Compound, Symmetry, System, Method, Remark, Calculated largest E_g near the Fermi energy [eV], Calculated energy gap between occupied and unoccupied states [eV], expt.
monoclinic MgZnO2, "C2, #5", -, DFT (LDA), -, 2.000, 2.000, "Mg0.5Zn0.5O (alloy): band gap = 4.5 eV (film, metastable solid solution)"
orthorhombic Zr2TiSnN4Cl4, "Fmm2, #42", "Hf(Zr) center, 1 in 6", PBE0, -, 3.068, 3.068, -
cubic caesium hexafluoroaluminate, -, -, HSE06@PBE, -, 8.679, 8.679, -
wurtzite ZnSe, P63mc, "neutral Li interstitial, 36-atom cell", DFT-PBE, -, 1.197, 0.000, "undoped ZnSe (wurtzite, P63mc): band gap = 2.83 eV"
alpha-trisilicon tetranitride, -, "C(N) center (site 2 of 4), 1 in 16", DFT-HSE06, -, 3.786, 0.000, "undoped Si3N4 (P31c): optical gap = 5.6 eV (powder, diffuse reflectance edge)"
orthorhombic InAl5P2As4, "Pmm2, #25", "Si(P) center (next to 4 Al), 1 in 4", rev-vdW-DF2, -, 0.960, 0.000, -
ZnTe, F-43m, -, DFT-HSE06, -, 2.367, 2.367, band gap = 2.2 eV (approximate)
tetragonal CdZnC4N4S4, "I-4, #82", -, WC, -, 3.550, 3.550, -
Bi2Sb4Te9, P1, "neutral Te vacancy (site 1 of 9), 30-atom cell", r2SCAN+D3(BJ), -, 0.504, 0.504, -
alpha-germanium(II) telluride, "R3m, #160", "Sb(Te) center, 1 in 16", DFT-PBE, doubtful, 0.617, 0.000, undoped GeTe (R3m): optical gap = 0.5 eV
trigonal PbSi5C6, "P3m1, #156", -, HSEsol, -, 0.956, 0.956, -
SnSi4C5, P3m1, -, DFT-HSE06, -, 1.518, 1.518, -